At the r2SCAN meta-GGA level, CaCd2 [Imma] shows an atomic volume of 26 Å³ per atom.

In experiments on KSmS2 (R-3m), the volume is 26.78 Å³/atom (293 K, diffraction). At the HSE06 hybrid DFT level, KSmS2 [R-3m] shows an atomic volume of 27 Å³ per atom.

According to r2SCAN meta-GGA, Sr4Bi2O [I4mm] has an atomic volume of 32 Å³ per atom.

At the r2SCAN+rVV10 level, MgCd2ZnTe4 [I-4] shows an atomic volume of 33 Å³ per atom.